DFT (PBEsol) run on orthorhombic In₂GaSb₃ [Imm2] finished: atomic volume = 32 Å3/atom
PET-OMAD-S (machine-learned potential) run on cubic LiPtAuGa [F4̄3m] finished: atomic volume = 15 Å3/atom
SevenNet-l3i5 (machine-learned potential) run on cubic RbKMg₂F₆ [Fm3̄m] finished: atomic volume = 14 Å3/atom
PET-MAD-S 1.6 (machine-learned potential) run on monoclinic YScAl₄N₆ [Cm], (001) plane strained biaxially by +0.75% finished: atomic volume = 10 Å3/atom
MACE-MPA-0 (machine-learned potential) run on trigonal ZrTa₂B₃ [P3̄m1] finished: atomic volume = 13 Å3/atom
DFT (r2SCAN) run on hexagonal CdZn₂Te₃ [P6₃mc] finished: atomic volume = 31 Å3/atom
SevenNet-l3i5 (machine-learned potential) run on cubic perovskite BaNbO3 [Pm-3m] finished: atomic volume = 14 Å3/atom; vs experimental value: volume 13.18 Å³/atom (diffraction)
DFT (PBE) run on rhombohedral ScMnNi₄In₂ [R3̄m], (0001) plane strained biaxially by +1.5% finished: atomic volume = 15 Å3/atom
RPBE run on hexagonal TlScS₂ [P6₃/mmc], (0001) plane strained biaxially by +2% finished: atomic volume = 25 Å3/atom
DFT (PBE) run on rhombohedral LiAg₃O₂ [R3̄m] finished: atomic volume = 17 Å3/atom; vs experimental value: LiAg3O2 (Ibam): volume 14.10 Å³/atom (diffraction)
PET-OMat-S (machine-learned potential) run on monoclinic CoPd₃Ge₂Si₂ [Pm] finished: atomic volume = 15 Å3/atom
PET-OMat-S (machine-learned potential) run on hexagonal antiperovskite NaBa₃N finished: atomic volume = 44 Å3/atom
DFT (PBEsol) run on rhombohedral Hf₂ZrV₂Se₁₀ [R3m] finished: atomic volume = 21 Å3/atom
DFT (PBE) run on MnFeAlSb [P21] finished: atomic volume = 15 Å3/atom
DFT (PBEsol) run on hexagonal TiGe [P6₃/mmc] finished: atomic volume = 21 Å3/atom
DFT (PBE) run on trigonal HfV₅CN₅ [P3m1], (0001) plane strained biaxially by -2.4% finished: atomic volume = 9 Å3/atom